DFT results

1. NaCaP (space group P4/nmm): HSE calculated E_g (direct) 2.08 eV
2. LiBaBi (space group P6₃/mmc): r2SCAN+rVV10 G 24.2 GPa, Young's modulus 57.4 GPa
3. MgMn₂Rh₂P₄ (space group Cmcm): r2SCAN+rVV10 crystallographic density D_x 5.74 g/cc, energy relative to competing phases 116 meV per atom, cohesive energy of the solid 4.47 eV atom⁻¹, total DOS at the Fermi energy 0.28 per eV per atom
4. Au₄Cd₃Si (space group I4/mmm): r2SCAN+rVV10 ΔE_f 0.02 eV atom⁻¹
5. CoPO₄ (space group Pnma): r2SCAN+U largest atomic magnetic moment 2.98 Bohr magnetons, J_s 0.00 T, ferromagnetic stabilization energy relative to the lowest competing magnetic order -32 meV per magnetic atom; vs expt.: ordered moment = 3.1 μB (for Co, neutron powder diffraction)
6. YMo4N5 (space group Pm): r²SCAN crystallographic density D_x 7.43 g/cc, energy relative to competing phases 28 meV per atom, cohesive energy of the solid 5.88 eV atom⁻¹, total DOS at the Fermi energy 0.31 per eV per atom
7. NiCr2ZrO6 (space group P2/c): r2SCAN+U volume per atom 10.1 Å^3/atom
8. Sn2Si (space group P21/m): r²SCAN crystallographic density D_x 4.83 g/cc, energy relative to competing phases 56 meV per atom, cohesive energy of the solid 3.67 eV atom⁻¹, total DOS at the Fermi energy 0.00 per eV per atom
9. ZrRu2O6 (space group P21/c): r²SCAN net spin moment 0.00 μ_B/atom
10. K₂CoO₃ (space group Cmme): HSE calculated E_gap 3.04 eV
11. AgCuFe₂Se₄ (space group I-4): HSE net spin moment 0.00 μ_B/atom
12. CuZrSbO₅ (space group P-1): r2SCAN+rVV10 ΔE_f -2.14 eV atom⁻¹